First-principles data

MgCdCu<sub>4</sub>O<sub>6</sub> (magnesium cadmium copper oxide) (space group Cm) by DFT (PBEsol) (remark: doubtful) -> energy of formation -0.88 eV/atom
α-cristobalite SiO2 (space group P41212) by rigid-ion Morse (force field) -> shear modulus (Hill average) 38.99 GPa, Young's modulus (Hill average) 66.75 GPa, elastic constant C11 61.47 GPa, elastic constant C12 8.73 GPa, elastic constant C13 -4.76 GPa, elastic constant C33 40.89 GPa; vs experimental value: shear modulus = 39.1 GPa (single crystal, Brillouin scattering), Young's modulus = 65 GPa (low cristobalite, 296 K), C11 = 59.4 GPa (single crystal, Brillouin scattering), C12 = 3.8 GPa (Brillouin scattering), C13 = -4.4 GPa (Brillouin scattering), C33 = 42.4 GPa (single crystal, Brillouin scattering)
boron thiophosphate (space group I222), (001) plane strained biaxially by +1.2% by CHGNet 0.3.0+D3(BJ) (machine-learned potential) (remark: doubtful: it relaxed to a cell whose proportions differ from the given one's by over 8%) -> lowest optical phonon at the zone centre (negative if imaginary) -74.10 cm⁻¹
Al2GaAs3 (space group I-4m2) by DFT (LDA) -> calculated smallest direct gap 1.257 eV